DFT results

compound  symmetry  case  expt.  functional  remark  result
A15 V3Au  Pm-3n  +0.8% biaxial strain in the (110) plane  unstrained V3Au (Pm-3m): volume 15.57 Å³/atom (diffraction)  r2SCAN meta-GGA  -  volume per atom 14.3 Å^3/atom
GeBiTe2Se  C2  (001) in-plane biaxial strain of +1%  -  DFT-LDA  doubtful: the gap is so narrow that the bands may be crossed or inverted  theoretical direct gap Eg,dir 0.254 eV
BaSiCl6  Fm-3m  -  -  DFT (PBEsol)  -  theoretical band-gap energy 2.93 eV
BaBi2ZrO6  R-3  at 1.5 GPa  -  r2SCAN meta-GGA  -  a 6.388 Å; lattice parameter c 14.57 Å; mass per unit volume 7.181 g/cm^3; mean nearest-neighbour distance 2.197 Å; min. O–1NN distance 2.112 Å; longest O bond length in the first coordination shell 2.112 Å